- Ba2BiInSe5 (Cmc2_1, No. 36), after r2SCAN+rVV10 structural relaxation: an optimally tuned hybrid with spin-orbit coupling calculated Eg (direct) 2.18 eV
- MgCu2-type HfMo2: r2SCAN-L formation energy from the elements -0.16 eV per atom; vs lab value: formation enthalpy -19.2 kJ/mol (powder, high-temperature direct synthesis calorimetry)
- CsTmZnTe3 (Cmcm): MS2 formation energy from the elements -1.11 eV per atom
- C15 TaV2 (Fd-3m, No. 227): MS2 C33 267 GPa, C44 32.1 GPa, C66 32.1 GPa
- TiOBr (Pmmn): vdW-DF-cx formation energy from the elements -2.23 eV per atom
- cubic diamond (carbon): r2SCAN+D3 εs 5.8; vs lab value: static permittivity 5.7 (diamond, CVD)
- hcp gadolinium metal (P6_3/mmc, No. 194): PET-OMat, Reuss's bound at 300 K, on a structure that the potential relaxed and DFT didn't bulk modulus 28 GPa; vs lab value: bulk modulus 37.9 GPa (hexagonal)
- MgTa2O6 (P42/mnm): r2SCAN+D3 mean atomic volume 11.3 A^3/atom; vs lab value: volume 11.38 Å³/atom (diffraction)
- KCu4AsS4 (P21): vdW-DF3-opt2 mean atomic volume 19.2 A^3/atom; vs lab value: volume 19.65 Å³/atom (293 K, diffraction)
- C15 NbCr2 (Fd-3m): LAK C33 220 GPa, C44 80.6 GPa, C66 80.6 GPa
- Cs2SnP2Se6 (P2_1/c, No. 14), after r2SCAN+rVV10 structural relaxation: G0W0 and the Bethe-Salpeter equation, for the lowest exciton, which may be dark or indirect calculated optical (excitonic) gap 2.85 eV; vs lab value: band gap 2.06 eV (monoclinic)
- antifluorite potassium telluride: HSE06+D3 formation energy from the elements -1.15 eV per atom
- alpha-strontium metatantalate: r2SCANh cell length a 11.020 Å, cell parameter along the b axis 7.622 Å, lattice constant c 5.617 Å; vs lab value: a = 11.013, b = 7.632, c = 5.621 Å (diffraction, on the paper's own axes)
- GdFeO3 (gadolinium orthoferrite) (Pnma, No. 62): r2SCAN+U, Reuss's bound at 300 K bulk modulus 183 GPa; vs lab value: bulk modulus 182 GPa (GdFeO3-type perovskite, isothermal, from high-pressure compression)
- bismoclite (bismuth chloride oxide): rVV10 cell length a 3.958 Å, lattice constant c 7.402 Å; vs lab value: a = 3.886 Å (powder)
- K2Mg(CO3)2 (potassium magnesium carbonate) (R-3m, No. 166): r2SCANh, Reuss's bound, as under hydrostatic pressure bulk modulus 56 GPa; vs lab value: bulk modulus 57 GPa (single crystal, synchrotron single-crystal XRD in a diamond-anvil cell)
- β-nickel monosulfide: vdW-DF3-opt2 cell length a 9.502 Å, lattice constant c 3.133 Å; vs lab value: a = 9.612 Å (millerite)
- rutile chromium dioxide: vdW-DF3-opt2 sound velocity, longitudinal 9.03 km s⁻¹, transverse speed of sound 4.84 km s⁻¹, Debye temperature 746 K
- LaB4 (lanthanum tetraboride) (P4/mbm, No. 127): r2SCAN0 formation energy from the elements -0.65 eV per atom
- wolframite-type MgWO4 (P2/c): DFT-LDA frequency of the highest optical mode at Γ with LO–TO splitting 920 cm⁻¹
- A15 V3Sn (Pm-3n, No. 223): DFT (r2SCAN) mean atomic volume 15.9 A^3/atom; vs lab value: volume 15.39 Å³/atom (diffraction)
- CaTiSiO5 (C2/c): optB86b-vdW C33 243 GPa, C44 48.7 GPa, C66 63.2 GPa
- perovskite barium zirconium sulfide (Pnma, No. 62): vdW-DF3-opt2 mean atomic volume 24.6 A^3/atom
- α-aluminum oxide (R-3c, No. 167), with r2SCAN cell and atomic positions: hybrid DFT (HSE06) calculated Eg (direct) 8.10 eV; vs lab value: band gap 8.8 eV
- rock-salt nickel(II) oxide, structure optimized with r2SCAN+U: PBEsol-1/2 calculated Eg (direct) 1.15 eV; vs lab value: NiO (R-3m): band gap 3.5 eV (4 K, optical reflectivity)
- jamesonite (Pb4FeSb6S14): hybrid DFT (HSE06) (remark: in its own antiferromagnetic order) magnetization M 0.00 μ_B/atom
- YNiSi3 (Cmmm, No. 65): r2SCAN+rVV10 cohesion energy 5.47 eV per atom
- cubic chromium mononitride: HSEsol bulk modulus 292 GPa; vs lab value: bulk modulus 257 GPa (powder, 300 K, synchrotron X-ray diffraction in a large-volume press)
- Ba2B10O17 (P-1, No. 2): hybrid DFT (HSE06) (remark: it relaxed far from the starting structure) calculated bandgap 7.50 eV
- Heusler Co2FeGa: r2SCAN+rVV10 magnetization M 1.29 μ_B/atom; vs lab value: net moment 1.26 μB/atom
- MoPt (Pmma, No. 51): r2SCANh mean atomic volume 15.0 A^3/atom
- LiCa3OsO6 (R-3c, No. 167): r2SCANh formation energy from the elements -2.52 eV per atom